Within r2SCAN shifted to the HSE06 gap, Ba(OH)2 (P21/c) is found to have a n(0) of 1.70, an ε∞ of 2.90, a real refractive index (589 nm) of 1.72, a birefringence Δn at long wavelengths of 0.009, a double refraction for 589 nm light of 0.010 and a νd of 55.
Within r2SCAN, Ti2FeGa (P4/mmm) is found to have a highest ν_NQR(Ga) of 6.84 MHz.
Within r2SCAN, PaO2F (P3m1) is found to have a protactinium 6d occupation number per atom of 1.4, a mean energy of the filled protactinium 6d states measured from the valence band edge of -3.29 eV, a protactinium 5f occupation number per atom of 1.4, a mean energy of the filled protactinium 5f states measured from the valence band edge of -1.86 eV, an oxygen 2p occupation number per atom of 4.6 and a mean energy of the filled oxygen 2p states measured from the valence band edge of -1.66 eV.
Within r2SCAN+U, PbPuF6 (R-3m) is found to have a Pu–F nearest-neighbor distance of 2.17 Å and a Pb–F nearest-neighbor distance of 2.45 Å.
ScIr2Ga (Fm-3m) was studied in r2SCAN, where its ε2 at 0.5 eV excluding the intraband (Drude) term equals 39, its ε2 at 0.75 eV excluding the intraband (Drude) term equals 29, its ε2 at 1 eV excluding the intraband (Drude) term equals 30, its ε2 at 1.25 eV excluding the intraband (Drude) term equals 33, its ε2 at 1.5 eV excluding the intraband (Drude) term equals 32 and its ε2 at 2 eV excluding the intraband (Drude) term equals 29.
Within r2SCAN+U, La4Co3O9 (Pnma) is found to have a density-of-states mass of conduction electrons of 1.7 mₑ, a conduction band effective density of states Nc at 300 K of 5.6e+19 per cm³, a gap to the next-higher conduction band in the same spin channel of 0.00 eV, a mh* of 3.3 mₑ, a mh* (DOS) of 7.0 mₑ and a Nv at 300 K of 4.6e+20 per cm³.
Within r2SCAN, Sr2IrGe (Amm2) is found to have an average volume of strontium atoms by Bader partitioning of 21.6 Å^3, an average volume of iridium atoms by Bader partitioning of 38.1 Å^3 and an average volume of germanium atoms by Bader partitioning of 31.1 Å^3.
Measurements on SrAu2In2 (Pnma) find a volume of 24.10 Å³/atom (273 K, diffraction). Within r2SCAN, SrAu2In2 (P4/nmm) is found to have a volume of 25.0 Å³ per atom.